Simulation summary

LaLuTa2O8 in C2, -3.6% biaxial strain in the (100) plane; DFT-PBE; calculated bandgap: 3.9 eV
gallium arsenide in I4mm, at 1.5 GPa; optB88-vdW; density of states at the Fermi level: 0.455 states/eV per atom; average Fermi velocity: 7.918 10⁵ m/s
KMgP in P4/nmm; GW (G₀W₀@PBE); calculated bandgap: 2.5 eV
HfN in F-43m; DFT (LDA) (remark: doubtful: it includes the strain energy of another functional's geometry); relative energy vs. the P63/mmc polymorph: 350.6 meV/atom
Ag3PTe4 in I-42m; PET-OMat-S (machine-learned potential); volume: 31 Å³ per atom
CdS6Zn5 in P3m1, under biaxial strain of +2% in the (0001) plane; DFT-PBE; volume: 22 Å³ per atom
Heusler FeCo2Ge in Fm-3m; DFT (r2SCAN); volume: 12 Å³ per atom
AlAsGaSb in Cm; DFT (r2SCAN); calculated bandgap: 0.7 eV
Fe2Sn in Cmmm; DFT-PBEsol; calculated density: 9.141 g/cm^3; mean distance to the closest neighbouring atom: 2.463 Å; length of lattice vector a: 4.012 Å; unit-cell edge length b: 7.088 Å; lattice parameter c: 2.943 Å; mean Sn-site bond distance (CN = 14): 2.790 Å
CaCu5 in P6/mmm; PET-OMAD-S (machine-learned potential); volume: 14 Å³ per atom
CdI2-type magnesium bromide; HSE06@PBE; calculated bandgap: 5.6 eV [measured: band gap = 8.2 eV]
CdMn2O3 in C2/m, FM ordering; DFT-PBEsol; volume: 12 Å³ per atom
MoS4W, free-standing 2D crystal; PW91; calculated direct band gap: 1.697 eV
Al3As4In in P-43m; DFT-PBE; volume: 25 Å³ per atom
Cu2GaO4Sc in P-3m1, keeping the ScCu2InO4 lattice; DFT (r2SCAN) (remark: without LO-TO splitting); maximum zone-center phonon frequency (no LO-TO splitting): 677 1/cm
Mo2Se7TeW2 in Pm, under biaxial strain of -0.75% in the (100) plane; rev-vdW-DF2; directionally averaged hole effective mass (harmonic mean): 1.069 m_e; E(ε) − E(0): 1.616 meV/atom; ⟨σ∥⟩ (tension positive): -1.561 GPa
Al2HfO6Sr in P4/mmm; DFT (LDA) (remark: doubtful: it includes the strain energy of another functional's geometry); formation enthalpy: -3.3 eV/atom
AlAsNP in P-6m2, keeping the AlBNAs lattice; PBE+D3(BJ); electronic density of states near the Fermi level (within about 0.2 eV): 0.211 states/eV per atom; average Fermi velocity: 12.27 10⁵ m/s
NaBi in P4/mmm, at 1 GPa; DFT-PBEsol; electronic density of states near the Fermi level (within about 0.2 eV): 0.348 states/eV per atom; average Fermi velocity: 10.92 10⁵ m/s
rock-salt lithium bromide in Fm-3m, at 1.5 GPa; PBE+D3(BJ); electron effective mass: 0.35 m_e
AsB2GaSb2 in P3m1; MACE-MPA-0 (machine-learned potential) (remark: doubtful: it relaxed to a cell whose proportions differ from the given one's by over 8%); formation enthalpy: 0.3 eV/atom
cobalt in Fm-3m; RPBE; volume: 11 Å³ per atom [measured: volume = 11.17 Å³/atom (diffraction)]
potassium thioantimonate in I-43m; B3LYP; calculated direct band gap: 3.715 eV
BaEuHfO6Ti in F-43m; DFT-PBE; highest spin magnetic moment among all atomic sites: 6.570 μB
Cu2GaInSe4 in I-4; PBE0; calculated bandgap: 1.7 eV
GaInN2 in P3m1, keeping the InAlN2 lattice; PET-OMat-S (machine-learned potential); Voigt–Reuss–Hill shear modulus: 70.28 GPa; Hill Young's modulus EH: 185.1 GPa; elastic constant C11: 264.4 GPa; elastic constant C12: 119.3 GPa; elastic constant C13: 107.7 GPa; elastic constant C33: 323.1 GPa
Co2PdNi in P-6m2; LAK; total magnetic moment per atom: 1.2 μ_B/atom
AlGaInN3 in P3m1, uniaxial [0001] strain of +2.4%; PET-MAD-S 1.6 (machine-learned potential); volume: 13 Å³ per atom
Ge2SSe in Pmc21; WC (remark: doubtful: it includes the strain energy of another functional's geometry); E − E(Pmn21 ordering): 0.682 meV/atom
MgSSeZn in P3m1, under biaxial strain of -1.2% in the (0001) plane; DFT-PBE; volume: 24 Å³ per atom
B3GaN2P2 in Pmm2; PBEsol+D3(BJ); formation enthalpy: -0.1 eV/atom
Hg3Pb2SeTe4 in Imm2, +3.6% shear deformation between [001] and [100]; DFT-PBEsol; mean distance to the closest neighbouring atom: 2.807 Å; shortest Te nearest-neighbour distance: 2.787 Å; d_max from Te to its first coordination shell: 3.378 Å